Computed values

PBEsol+DMFT predicts that Se4Te4VW3 in No. 25 has a largest lasting moment of a d shell in the paramagnet of 0.460 μB, a largest instantaneous moment of a d shell of 1.895 μB and a mass enhancement of the quasiparticles of 1.325.
GGA-PBEsol gives AlGa3P2Sb2 in No. 160 (remark: without LO-TO splitting) a highest zone-center phonon frequency of 426 cm-1.
PET-MAD-S 1.6 (machine-learned potential) gives B2NP in No. 122 a shear modulus (Hill average) of 222.7 GPa, a Young's modulus (Hill average) of 509.2 GPa, an elastic constant C11 of 497.1 GPa, an elastic constant C12 of 107.2 GPa, an elastic constant C13 of 118.5 GPa and an elastic constant C33 of 458.6 GPa.
B3LYP gives Hg3Zn2Te5 in Imm2 a calculated smallest direct gap of 0.860 eV.
HSE06 predicts that CMoV in No. 122 has a density of states within about 0.4 eV of the Fermi level of 0.510 states/eV per atom.
HSE06 gives TiMnRhGe in F-43m (-1.6% biaxial strain in the (001) plane) a density of 9.052 g/cm³, a mean distance to the nearest neighbour of 2.551 Å, a shortest distance from Ge to its first shell of neighbours of 2.551 Å, a longest distance from Ge to its first shell of neighbours of 2.551 Å and a strain normal to the (001) plane of 1.243 %.
r²SCAN gives B2PbSSe3 in No. 5 a volume of 22 Å³/atom.
LDA predicts that Mg4Se2Te3Zn in No. 119 has a hole mass (harmonic mean over directions) of 0.424 m_e.
PET-OMAD-S (machine-learned potential) predicts that B2Ga2P3Sb in No. 160 (on the lattice of Al2B2P3Sb) (remark: without LO-TO splitting) has a highest zone-center phonon frequency of 724 cm-1.
GGA-PBEsol predicts that AlSb in F-43m (+1.5% shear strain between [110] and [001]) has an energy relative to the unstrained cell of 0.764 meV/atom and a shear stress of 0.558 GPa.
r²SCAN predicts that LaCoAl5 in P4/mmm has a bulk modulus of 88 GPa.
HSE06 gives F6SnSr in No. 149 (+5.4% shear strain between [11-20] and [1-100]) a calculated smallest direct gap of 8.045 eV.
GGA-PBEsol predicts that BaO6Se2Sr in No. 148 (+1% uniaxial strain along [1-100]) (remark: without LO-TO splitting) has a highest zone-center phonon frequency of 767 cm-1.
sX-LDA gives S3Se3Sn2Zr in No. 156 (-0.75% uniaxial strain along [11-20]) a calculated smallest direct gap of 1.604 eV, an energy relative to the unstrained cell of 0.506 meV/atom and a uniaxial stress, positive in tension of -0.874 GPa.
HSE06 gives TiZnIn2 in P4/mmm a formation energy of -0.1 eV/atom.
r²SCAN gives Al2GaN3 in No. 164 (at 12 GPa) a calculated smallest direct gap of 5.168 eV. As measured, Al2GaN3 (alloy, P63mc) has a band gap of 4.87 eV (film, optical transmittance and reflectance).
MN15-L predicts that Ca2Ge in No. 225 has a calculated smallest direct gap of 0.637 eV.
SevenNet-l3i5 (machine-learned potential) gives AuCaSb in No. 186 a lowest optical phonon at the zone centre (negative if imaginary) of 49.05 cm⁻¹.
PET-MAD-S 1.6 (machine-learned potential) gives AlCd2In3Y6 in No. 107 (remark: without LO-TO splitting) a highest zone-center phonon frequency of 227 cm-1.
r²SCAN+D3(BJ) gives GaInS3 in No. 36 (-3% uniaxial strain along [100]) (remark: without LO-TO splitting) a highest zone-center phonon frequency of 395 cm-1.
GGA-PBEsol gives BaGe2O5 in No. 2 a bulk modulus of 90 GPa.
GGA-PBEsol gives Ag3CuNi in No. 8 (at 4 GPa) a density of states within about 0.2 eV of the Fermi level of 0.422 states/eV per atom.
r²SCAN gives Pd2TaZn in No. 123 a volume of 15 Å³/atom.
HSE06 gives InLaO3 in No. 194 (-1.2% biaxial strain in the (0001) plane) (remark: doubtful: the k-points may have missed a band edge, or a crossing of bands) a calculated band gap of 3.8 eV.
PET-OMAD-S (machine-learned potential) gives Na2SrSnBr6 in R3 a lowest optical phonon at the zone centre (negative if imaginary) of 38.47 cm⁻¹.
r²SCAN+SOC gives BaVO2H in P4/mmm a net magnetic moment of 0.4 μB/atom.
PBEsol+D3 gives ordered AlTe0.5Se0.5 in No. 160 an elastic constant C13 of 14.60 GPa, an elastic constant C33 of 41.74 GPa, an elastic constant C44 of 10.77 GPa and a Poisson's ratio (Hill average) of 0.262.
GFN1-xTB (tight binding) gives rock-salt TiC in Fm-3m (remark: without LO-TO splitting) a highest zone-center phonon frequency of 381 cm-1.
SG4 predicts that PbSn5Te6 in No. 12 (remark: without LO-TO splitting) has a highest zone-center phonon frequency of 121 cm-1.
r²SCAN gives Sr6SnGeO2 in Fm-3m a density of 4.696 g/cm³, a mean distance to the nearest neighbour of 2.760 Å, a lattice constant a of 10.19 Å, a mean distance from Sn to its 12 nearest neighbours of 3.604 Å and a mean distance from Ge to its 12 nearest neighbours of 3.604 Å.
GGA-PBEsol predicts that AsMgPSi in No. 24 has a volume of 22 Å³/atom.
GGA-PBEsol predicts that MgPbS3Sn in No. 156 (remark: doubtful: the gap is so narrow that the bands may be crossed or inverted) has a calculated smallest direct gap of 0.357 eV.